DFT results

With PBEsol, we obtain for ordered AlSb₀.₅As₀.₅ in P4̄m2 (under 4 GPa pressure) a volume of 24.5 Å³ per atom. With PBE, we obtain for Mg2Zn3O5 in R3m (-2% uniaxial strain along [0001]) a cell parameter a of 3.286 angstrom, a unit cell dimension c of 39.00 angstrom, a mass density of 4.436 g/cc, an average distance from each atom to its closest neighbor of 1.984 angstrom, a shortest center-to-vertex distance in the Mg coordination polyhedron of 1.980 angstrom and a largest Mg–ligand distance in the first coordination shell of 1.983 angstrom. In experiments on unstrained Tl2SnSe3 (Pnma), the band gap is 1.3 eV. With PBEsol, we obtain for Tl₂SnSe₃ in P1̄ (with the lattice vectors of K₂SnSe₃) a computed band-gap energy of 0.94 eV. Calculations on BiSbTe₃ in Cm with PBE+D3(BJ) yield a formation energy from the elements of -0.12 eV per atom. Calculations on 4H hexagonal Ag (initial symmetry P63/mmc) with LDA yield a DOS within ~0.2 eV of E_F of 0.278 states/eV per atom. Measurements on NbSe2 (P63/mmc) at ambient pressure find a volume of 21.44 Å³/atom (diffraction). With PBE+D3(BJ), we obtain for NbSe₂ in P6₃/mmc (under 1 GPa pressure) a volume of 20.2 Å³ per atom. As measured, LaLuO3 (perovskite, Pnma) has an optical gap of 5.6 eV. Calculations on LaLuO₃ in R3̄c with revPBE yield a computed band-gap energy of 3.88 eV. With PBE0@PBE, we obtain for ordered InSe₀.₅S₀.₅ in P3m1 (under 3 GPa pressure) a computed band-gap energy of 1.98 eV.